Simulation summary

ordered Hf1.5Zr1.5N2 in Cm
functional: PET-OMat-S (machine-learned potential)
formation energy: -1.43 eV per atom

Si3Ge5 in P-43m
functional: r2SCAN
formation energy: 0.01 eV per atom

SrPbHfTiO6 in Pmmm
functional: PBE
remark: doubtful: it includes the strain energy of another functional's geometry
formation energy: -2.83 eV per atom

LaPt5 in P6/mmm
functional: PBEsol
formation energy: -0.70 eV per atom

CdHg2S3 in P3m1
functional: PBE
remark: doubtful: it includes the strain energy of another functional's geometry
formation energy: -0.28 eV per atom

CdCl2 in R-3m
functional: rev-vdW-DF2
formation energy: -1.23 eV per atom
expt.: formation enthalpy -391 kJ/mol (298 K, thermochemical tables)

CoNiAl2 in P4/mmm
functional: PBEsol
formation energy: -0.61 eV per atom

pyrochlore La2Ti2O7
functional: PBE
formation energy: -3.29 eV per atom

GaBAl2N2P2 in Pm
functional: PET-OMAD-S (machine-learned potential)
formation energy: -0.59 eV per atom

BaSrZrTiO6 in I-4
functional: PBE
formation energy: -3.20 eV per atom

Lu2GeSiO7 in Cm
functional: PBE
remark: doubtful: it includes the strain energy of another functional's geometry
formation energy: -2.82 eV per atom

SnPbSi2 in P3m1
functional: PW91
remark: doubtful: it includes the strain energy of another functional's geometry
formation energy: 0.35 eV per atom

SnGe2Se3 in Cm
functional: PET-OMat-S (machine-learned potential)
formation energy: -0.29 eV per atom

Sc3InAl2N6 in Cm
functional: LDA
remark: doubtful: it includes the strain energy of another functional's geometry
formation energy: -1.58 eV per atom

orthorhombic NiGe in Pnma
functional: LDA
remark: doubtful: it includes the strain energy of another functional's geometry
formation energy: -0.39 eV per atom

MnFe in P4/mmm
functional: LDA
remark: doubtful
formation energy: 0.02 eV per atom

K2Bi2SnS6 in P-31m
functional: LDA
formation energy: -0.77 eV per atom

ordered W0.5Mo0.5Si2 in C2/m
functional: PBE
remark: doubtful: it includes the strain energy of another functional's geometry
formation energy: -0.40 eV per atom

LiAuI4 in P21/c
functional: r2SCAN+D3(BJ)
remark: doubtful: it includes the strain energy of another functional's geometry
formation energy: -0.75 eV per atom

Sb2Se2Te in R3m, 2D form, thickness 1 layer
functional: LDA
remark: doubtful: it includes the strain energy of another functional's geometry
formation energy: -0.15 eV per atom

SnS2 in Fd-3m
functional: LAK
remark: doubtful: it includes the strain energy of another functional's geometry
formation energy: -0.51 eV per atom
expt.: SnS2 (P-3m1): formation enthalpy -40 kcal/mol (298 K)

Li2SO in P63mc
functional: PBE+D3(BJ)
formation energy: -1.23 eV per atom

CoB4 in Pnnm
functional: PBEsol
formation energy: -0.10 eV per atom

ordered Sb2Se1.5Te1.5 in P2/m, 2D form, thickness 1 layer
functional: r2SCAN+rVV10
formation energy: -0.13 eV per atom

CuSbPCl in P3m1
functional: PBEsol+D3
remark: doubtful: it includes the strain energy of another functional's geometry
formation energy: -0.19 eV per atom

SnGeSi in Cm
functional: r2SCAN
formation energy: 0.09 eV per atom

Ta3Nb3W2 in Pmmm
functional: PET-OMat-S (machine-learned potential)
formation energy: -0.01 eV per atom

BiSbSe2I2 in Pmc21
functional: PBE
remark: doubtful: it includes the strain energy of another functional's geometry
formation energy: -0.42 eV per atom

Y2MgSe4 in Fd-3m
functional: PBE
formation energy: -1.73 eV per atom

HfTiNbVO8 in Cm
functional: PBE+rVV10L
remark: doubtful: it includes the strain energy of another functional's geometry
formation energy: -2.94 eV per atom

ScIn3Al2N6 in Cm
functional: PET-OMat-S (machine-learned potential)
formation energy: -0.68 eV per atom

Ge2SbAuTe5 in P3m1
functional: LDA
remark: doubtful: it includes the strain energy of another functional's geometry
formation energy: -0.03 eV per atom